formula & space group & experiment & method & remark & top zone-centre optical mode [cm⁻¹] \\
\hline
zincblende ZnO & - & ZnO (P63mc): highest zone-centre phonon = 552 cm⁻¹ (the silent B1 mode, at 10 K, by inelastic neutron scattering, on a single crystal) & PET-OMat-S+D3(BJ) (machine-learned potential) & without LO-TO splitting & 378 \\
TiWMoNi & F-43m & - & MACE-MPA-0 (machine-learned potential) & without LO-TO splitting & 214 \\